DFT results

SrZrO2Se (space group P4/mmm) by GGA-PBEsol → elastic stiffness coefficient c33 165.1 GPa, elastic stiffness coefficient c44 31.36 GPa, Poisson's ratio (Hill) 0.262, polycrystalline P-wave velocity 6.078 km/s, shear sound speed (polycrystalline) 3.454 km/s, ΘD (elastic) 431.8 K
CsGaF4 (space group I-4m2) by LDA → elastic stiffness coefficient c33 38.06 GPa, elastic stiffness coefficient c44 17.45 GPa, harmonic average of the effective mass of holes over crystal directions 4.858 m₀
ordered CuGa0.5Al0.5O2 (space group P-3m1) by GGA-PBE → elastic stiffness coefficient c33 485.7 GPa, elastic stiffness coefficient c44 33.82 GPa, Poisson's ratio (Hill) 0.313, polycrystalline P-wave velocity 6.726 km/s, shear sound speed (polycrystalline) 3.510 km/s, ΘD (elastic) 528.2 K
ordered Si0.5Ge0.5 (space group R-3m), on the lattice of SiSn by r²SCAN → elastic stiffness coefficient c33 68.57 GPa, elastic stiffness coefficient c44 39.22 GPa, Poisson's ratio (Hill) -0.100, polycrystalline P-wave velocity 4.957 km/s, shear sound speed (polycrystalline) 3.660 km/s, ΘD (elastic) 390.7 K
ScAlO3 (space group R-3) by LDA → elastic stiffness coefficient c33 344.0 GPa, elastic stiffness coefficient c44 114.1 GPa, Poisson's ratio (Hill) 0.296, polycrystalline P-wave velocity 9.420 km/s, shear sound speed (polycrystalline) 5.071 km/s, ΘD (elastic) 789.8 K [observed: ScAlO3 (Pnma): longitudinal speed of sound 9.25 km/s (polycrystal, bulk density 4.15 g/cm3), transverse speed of sound 4.86 km/s (polycrystal, bulk density 4.15 g/cm3)]
LuPt4P2 (space group P4_2/mnm) by GGA-PBEsol → elastic stiffness coefficient c33 254.7 GPa, elastic stiffness coefficient c44 56.25 GPa, Poisson's ratio (Hill) 0.385, polycrystalline P-wave velocity 4.150 km/s, shear sound speed (polycrystalline) 1.794 km/s, ΘD (elastic) 240.5 K
Al2PSb (space group R3m), at 2 GPa by GGA-PBE → elastic stiffness coefficient c33 137.5 GPa, elastic stiffness coefficient c44 32.13 GPa
GeSSe (space group P3m1) by PBE+D3(BJ) → elastic stiffness coefficient c33 33.10 GPa
ZrSSe (space group P3m1) by LDA → elastic stiffness coefficient c33 49.60 GPa, elastic stiffness coefficient c44 13.44 GPa, Poisson's ratio (Hill) 0.216
Al6Sb5Bi (space group P-4m2) by GGA-PBE → elastic stiffness coefficient c33 73.44 GPa, elastic stiffness coefficient c44 35.08 GPa, harmonic average of the effective mass of holes over crystal directions 0.134 m₀
WMoS4 (space group P-3m1) by rVV10 → elastic stiffness coefficient c33 57.03 GPa, elastic stiffness coefficient c44 14.06 GPa, Poisson's ratio (Hill) 0.238
InAl2As3 (space group P3m1), on the lattice of GaAl2As3 by GGA-PBEsol → elastic stiffness coefficient c33 153.0 GPa, elastic stiffness coefficient c44 28.86 GPa
BaMg2P2 (space group P-3m1) by GGA-PBE → elastic stiffness coefficient c33 102.3 GPa, elastic stiffness coefficient c44 42.43 GPa, Poisson's ratio (Hill) 0.204, polycrystalline P-wave velocity 5.603 km/s, shear sound speed (polycrystalline) 3.417 km/s, ΘD (elastic) 382.2 K
ordered Mg0.5Zn0.5O (space group P-6m2) by GGA-PBE → elastic stiffness coefficient c33 240.9 GPa, elastic stiffness coefficient c44 90.34 GPa, Poisson's ratio (Hill) 0.338, polycrystalline P-wave velocity 6.901 km/s, shear sound speed (polycrystalline) 3.411 km/s, ΘD (elastic) 502.7 K
TaWCo6 (space group P-6m2) by LDA → elastic stiffness coefficient c33 600.3 GPa, elastic stiffness coefficient c44 139.1 GPa, Poisson's ratio (Hill) 0.291, polycrystalline P-wave velocity 6.285 km/s, shear sound speed (polycrystalline) 3.414 km/s, ΘD (elastic) 509.0 K
HfSSe (space group P3m1) by LDA → elastic stiffness coefficient c33 45.44 GPa, elastic stiffness coefficient c44 13.26 GPa
α-quartz SiO2 (space group P3_221) by GGA-PBE → elastic stiffness coefficient c33 88.38 GPa, elastic stiffness coefficient c44 53.43 GPa, polycrystalline P-wave velocity 5.948 km/s, shear sound speed (polycrystalline) 4.128 km/s, ΘD (elastic) 562.2 K [observed: C33 107.2 GPa (quartz, single crystal, 293 K), C44 58.2 GPa (α quartz, single crystal), longitudinal speed of sound 6.05 km/s (α-quartz, 298 K), transverse speed of sound 4.09 km/s (295 K, Voigt-Reuss-Hill average of measured elastic constants), Debye temperature 572 K (α, calorimetric, from low-temperature specific heat)]
La2YAl3O9 (space group P4/mmm) by GGA-PBE → elastic stiffness coefficient c33 336.4 GPa, elastic stiffness coefficient c44 147.0 GPa, Poisson's ratio (Hill) 0.227, polycrystalline P-wave velocity 7.779 km/s, shear sound speed (polycrystalline) 4.621 km/s, ΘD (elastic) 689.2 K
In2ScAlO6 (space group P-6m2) by GGA-PBEsol → elastic stiffness coefficient c33 280.2 GPa, elastic stiffness coefficient c44 80.87 GPa, Poisson's ratio (Hill) 0.323, polycrystalline P-wave velocity 7.013 km/s, shear sound speed (polycrystalline) 3.583 km/s, ΘD (elastic) 524.3 K
Zn2HfSnO6 (space group R3) by GGA-PBEsol → elastic stiffness coefficient c33 252.7 GPa, elastic stiffness coefficient c44 76.53 GPa, Poisson's ratio (Hill) 0.313, polycrystalline P-wave velocity 6.157 km/s, shear sound speed (polycrystalline) 3.211 km/s, ΘD (elastic) 475.5 K
rhombohedral GeSe by RPBE (remark: doubtful: it relaxed to a cell whose proportions differ from the given one's by over 8%) → elastic stiffness coefficient c33 16.90 GPa, elastic stiffness coefficient c44 18.51 GPa, Poisson's ratio (Hill) 0.214, polycrystalline P-wave velocity 3.061 km/s, shear sound speed (polycrystalline) 1.845 km/s, ΘD (elastic) 207.4 K
ordered InSe0.5S0.5 (space group R3m) by optB88-vdW → elastic stiffness coefficient c33 39.67 GPa, elastic stiffness coefficient c44 11.89 GPa
Ga2NAs (space group P3m1), on the lattice of Ga2NP by GGA-PBEsol → elastic stiffness coefficient c33 253.0 GPa, elastic stiffness coefficient c44 39.74 GPa
TiCrN (space group P3m1) by GGA-PBEsol → elastic stiffness coefficient c33 453.2 GPa, elastic stiffness coefficient c44 90.58 GPa, direction-averaged Drude plasma frequency 3.916 eV, Drude plasma frequency for light polarized in the basal plane 3.877 eV, unscreened plasma frequency along c 3.994 eV, ⟨ρλ⟩ (orientational average) 12.61 10⁻¹⁶ Ω m²